Simulation summary

CaPbTl2Se2I2 (R3m) (on the lattice of CaPbTl2Se2Br2) was studied in rev-vdW-DF2, where its calculated energy band gap equals 0.92 eV.

Within HSE06+D3(BJ), C12H16CdN2O8 (C2/m) (3 GPa) is found to have a calculated energy band gap of 4.63 eV.

In experiments on unstrained CdSe0.2Te0.8 (alloy, F-43m), the band gap is 1.43 eV (photoluminescence). Within PBE0@PBE, ordered CdSe0.2Te0.8 (I-4) (shear strain of +4.5% between the [110] and [001] directions) is found to have a calculated energy band gap of 1.82 eV.

Within r²SCANh, K4Cd4As2BiSb (I4mm) is found to have a calculated energy band gap of 0.83 eV.